DFT results

| compound | symmetry | case | functional | remark | result | experiment |
|---|---|---|---|---|---|---|
| Au2 Cu1 Sn3 | P6_3/mcm | ε_biax = +1% in the (0001) plane | GGA-PBEsol | - | density of states within about 0.4 eV of the Fermi level 0.359 states/eV per atom; energy relative to the unstrained cell 1.971 meV/atom; mean in-plane stress, positive in tension 1.657 GPa | - |
| Fe3PdN | Pm-3m | - | LAK | - | density of states within about 0.2 eV of the Fermi level 0.560 states/eV per atom; spin polarisation near the Fermi level -87.70 %; largest spin moment on one atom 3.017 μB | - |
| fluorite-type nickel disilicide | - | ε_biax = +0.75% in the (001) plane | GFN1-xTB (tight binding) | - | volume 15.0 Å³/atom | unstrained NiSi2 (Fm-3m): volume = 13.17 Å³/atom (diffraction) |
| Ga1 In2 N4 Sc1 | Cm | external pressure of 7.5 GPa | HSE | - | theoretical smallest direct gap 2.323 eV | - |
| spinel cadmium indium selenide | - | - | HSE | doubtful: the step to a band edge, which was taken from another method's bands, may not hold here | theoretical smallest direct gap 1.058 eV | CdIn2Se4 (β): smallest direct gap = 1.49 eV (300 K, absorption) |
| Ge2SiC | Cm | +4.5% uniaxial strain along [001] | optB86b-vdW | - | density of states within about 0.2 eV of the Fermi level 0.112 states/eV per atom | - |
| Au1 Ga1 Te2 | P3m1 | ε_biax = +1% in the (0001) plane | DFT-LDA | doubtful | mean Fermi velocity 3.673 10⁵ m/s | - |
| PbSi11 | P3m1 | - | GGA-PBEsol | - | energy of formation 0.12 eV/atom | - |
| As1 Ga1 P2 Se6 | R3 | - | rVV10 | - | mean electron mass 0.24 m_e | - |
| Hf3 N5 Ti1 Zr1 | Imm2 | ε_biax = -0.75% in the (001) plane | GGA-PBE | - | volume 11.3 Å³/atom | - |
| ordered Hf0.25Ti0.75Si | Pm | (001) in-plane biaxial strain of +2%, no out-of-plane cell relaxation | GGA-PBEsol | - | density of states within about 0.2 eV of the Fermi level 0.304 states/eV per atom; energy relative to the unstrained cell 13.63 meV/atom; mean in-plane stress, positive in tension 6.928 GPa | - |
| Co3 Cu3 Sn2 | Pmm2 | - | SevenNet-0 (machine-learned potential) | - | energy of formation 0.06 eV/atom | - |
| Sc4Al3N7 | Immm | +1.2% biaxial strain in the (001) plane | GGA-PBEsol | - | theoretical band gap 0.46 eV | - |
| Cd1 Mg1 O4 Zn2 | Pm | under +4.5% shear between [100] and [010] | r²SCAN | - | hole mass (harmonic mean over directions) 0.714 m_e; energy relative to the unstrained cell 2.472 meV/atom; shear stress 1.386 GPa | - |
| N3 Nb1 Ti1 V1 | P3m1 | - | PW91 | - | theoretical band gap 0.00 eV | - |
| Al3 Bi1 Sb2 | I-4m2 | - | PET-OMat-S (machine-learned potential) | - | volume 31.3 Å³/atom | - |
| As2 In7 P5 | R3m | (0001) in-plane biaxial strain of +1.5%, no out-of-plane cell relaxation | GGA-PBE | - | mean distance to the nearest neighbour 2.614 Å; shortest distance from As to its first shell of neighbours 2.666 Å; longest distance from As to its first shell of neighbours 2.691 Å | - |
| Eu1 In4 Mn1 | Pmma | - | PBE+U | - | largest spin moment on one atom 6.770 μB | - |
| LiCrO2 (lithium chromium oxide) | C2/m | - | GGA-PBE | - | largest spin moment on one atom 2.292 μB | LiCrO2 (R-3m): ordered moment = 2.68 μB (for Cr, neutron diffraction) |
| C2 Si1 Zr1 | P3m1 | external pressure of 6 GPa | GGA-PBE | doubtful: the gap is so narrow that the bands may be crossed or inverted | theoretical band gap 0.10 eV | - |
| CdI2-type magnesium iodide | P-3m1 | ε_biax = +0.8% in the (0001) plane | r2SCAN+D3(BJ) | - | energy relative to the unstrained cell 0.818 meV/atom; mean in-plane stress, positive in tension 0.471 GPa | - |
| ordered CoP0.5As0.5 | Pmc2_1 | ε_biax = -2.4% in the (001) plane | GGA-PBE | - | density of states within about 0.2 eV of the Fermi level 0.475 states/eV per atom | - |
| Bi2 Ca1 Mg2 | P-3m1 | ε = +1% along [1-100], all other strain components zero | r²SCAN | - | energy relative to the unstrained cell 0.691 meV/atom; uniaxial stress, positive in tension 0.754 GPa | - |
| Co1 Sb2 Te4 | - | 2D sheet, strained +1.5% along both in-plane axes | GGA-PBE | - | work function 4.20 eV | - |